DFT results

CsKAgNbS4 (Fdd2, orthorhombic) was studied in r2SCAN+rVV10, where its electron density-of-states effective mass equals 2.28 m_0, its hole DOS mass equals 6.40 m_0, its smallest splitting between the lowest and next conduction bands near the conduction band minimum equals 0.02 eV, its electron effective mass in the lightest direction equals 1.99 m_0, its maximum directional electron effective mass equals 3.19 m_0 and its splitting between the spin-up and spin-down conduction band minima equals 0.00 eV. Within r²SCAN, LiVO3 (C2/c, monoclinic) is found to have a computed smallest direct gap of 3.44 eV. In experiments on it, the band gap is 3.1 eV (powder, 295 K, diffuse reflectance). Cr2Ti2N5 (C2/m, monoclinic) was studied in r²SCAN, where its G equals 151 GPa and its elastic modulus equals 367 GPa. Within HSEsol, HfGeO4 (I4_1/a, tetragonal) is found to have a formation enthalpy of -2.80 eV per atom.